Q: What does DFT (PBEsol) give for CrRh$_4$Ga$_3$ [R$\bar{3}$m, No. 166]?
A: The density of states N(E) averaged over approximately E$_F$ ± 0.4 eV is 0.551 states/eV per atom, the spin polarization near the Fermi level is 56.74 % and the maximum atom-resolved spin moment is 2.777 μ_B.

Task: estimate the DFT (PBEsol) result for the (10-11) surface of CaMg3 [P63/mmc] (15.7 Å film).
Answer: density of states N(E) averaged over approximately E$_F$ ± 0.2 eV 0.659 states/eV per atom

Task: estimate the DFT (PBEsol) result for In7AlPSb7 [Pm].
Answer: formation energy from the elements 0.01 eV atom⁻¹

Task: estimate the r²SCAN+SOC result for a neutral tungsten monovacancy (V$_\text{W}$) in WMo$_5$N$_3$ [P3m1, No. 156] (36-atom cell, chemical potentials of the pure elements) (remark: doubtful: it includes the strain energy of another functional's geometry).
Answer: defect formation energy 1.72 eV

Task: estimate the r2SCAN meta-GGA result for neutral titanium on the tungsten site (Ti$_\text{W}$) in Ti$_5$WRu$_4$ [P4/mmm, No. 123] (40-atom cell, chemical potentials of the pure elements).
Answer: defect formation energy -0.18 eV

Q: What does r2SCAN meta-GGA give for substitutional tungsten on the aluminum site (W$_\text{Al}$) in silver aluminium telluride (AgAlTe$_2$) [I$\bar{4}$2d, No. 122] (substitution level 1/8)?
A: The lattice parameter along the a axis is 6.369 Å, the c-axis lattice parameter is 12.14 Å, the average bond length at the dopant site (4 nearest neighbors) is 2.627 Å and the relative variation of the volume per atom is 0.164 %.

Q: What does HSE06 hybrid DFT give for the (10$\bar{1}$1) surface of IrCo [P$\bar{3}$m1, No. 164] (4.4 Å thick layer) (remark: doubtful)?
A: The workfunction is 4.53 eV.

Task: estimate the EAM (force field) result for Pt$_2$Ag$_5$ [C2/m, No. 12].
Answer: lowest q = 0 optical phonon frequency ν$_{opt}$ (minus sign if imaginary) 78.55 1/cm

Task: estimate the HSE06 hybrid DFT result for HfTiSb [P4/nmm, No. 129].
Answer: density of states N(E) averaged over approximately E$_F$ ± 0.4 eV 0.465 states/eV per atom

Task: estimate the optB88-vdW result for TiNb$_2$As [I$\bar{4}$, No. 82] (remark: doubtful: it includes the strain energy of another functional's geometry).
Answer: formation energy from the elements -0.46 eV atom⁻¹

Q: What does r2SCAN meta-GGA give for Cd2SeTe [P3m1]?
A: The lattice parameter along the a axis is 4.486 Å and the c-axis lattice parameter is 7.341 Å.

Task: estimate the r²SCAN+SOC result for substitutional bismuth on the molybdenum site (Bi$_\text{Mo}$) (site 1 of 2) in ZrTaMo$_2$S$_8$ [Pmm2, No. 25] (substitution level 1/4).
Answer: density of states N(E) averaged over approximately E$_F$ ± 0.4 eV 0.416 states/eV per atom

Task: estimate the r2SCAN meta-GGA result for the (001) surface of rock salt lead polonide (9.9 Å thick layer).
Answer: E$_{vac}$ − E$_{CBM}$ 3.86 eV

Task: estimate the N12 result for Cd substituting for W in D019 WIr3 [P63/mmc] (1 in 6) (remark: doubtful: it includes the strain energy of another functional's geometry).
Answer: ΔE$_{sub}$ 1.61 eV

Q: What does PBEsol+D3 give for the (11$\bar{2}$0) surface of InGa$_4$Bi [P6/mmm, No. 191] (4.7 Å thick layer)?
A: The theoretical band gap E$_g$ is 0.00 eV.

Task: estimate the HSE06+D3(BJ) result for Nb$_2$VS$_6$ [P$\bar{3}$1m, No. 162] (remark: doubtful: it includes the strain energy of another functional's geometry).
Answer: alloy formation enthalpy from the P$\bar{3}$m1 parent compounds VS$_2$ and NbS$_2$ -29.57 meV/atom

Task: estimate the r²SCAN+D3(BJ)-ATM result for the (100) surface of Zr$_3$TaN$_2$ [Cmcm, No. 63] (11.4 Å thick layer).
Answer: workfunction 3.32 eV

Q: What does HSE06 hybrid DFT give for substitutional lead on the selenium site (Pb$_\text{Se}$) (site 2 of 2) in gallium(II) selenide (GaSe) [P$\bar{6}$m2, No. 187] (substitution level 1/16) (remark: doubtful)?
A: The theoretical widest band gap in the vicinity of the Fermi level is 0.444 eV.
When undoped GaSe (P-6m2) is measured, the band gap is 2.03 eV (300 K, quoted from Bube 1960).

Q: What does DFT (PBEsol) give for Cr substituting for Ge in FeGe2 [I4/mcm] (1 in 16)?
A: The lattice parameter along the a axis is 5.805 Å, the c-axis lattice parameter is 4.860 Å, the average bond length at the dopant site (15 nearest neighbors) is 2.823 Å and the relative variation of the volume per atom is -0.437 %.

Q: What does r2SCAN meta-GGA give for NiZnAs [P4/nmm, No. 129]?
A: The lattice parameter along the a axis is 3.943 Å, the c-axis lattice parameter is 5.527 Å, the mass per unit volume is 7.690 g/cm³, the average nearest-neighbour interatomic distance is 2.451 Å and the smallest interatomic separation is 2.438 Å.

Task: estimate the SevenNet-0 (machine-learned potential) result for V$_3$Fe$_2$ [P4/mmm, No. 123] (remark: without LO-TO splitting).
Answer: top zone-centre optical mode 260 1/cm

Task: estimate the r²SCAN+SOC result for the (11$\bar{2}$0) surface of Sb$_3$Te$_2$ [R$\bar{3}$m, No. 166] (10.5 Å thick layer) (remark: doubtful: it includes the strain energy of another functional's geometry).
Answer: specific surface energy 0.43 J/m^2

Q: What does MACE-MPA-0 (machine-learned potential) give for YRu$_4$Sn$_6$ [I$\bar{4}$2m, No. 121]?
A: The formation energy from the elements is -0.33 eV atom⁻¹.

Q: What does HISS give for LuAuAl [P31m]?
A: The density of states N(E) averaged over approximately E$_F$ ± 0.4 eV is 0.378 states/eV per atom.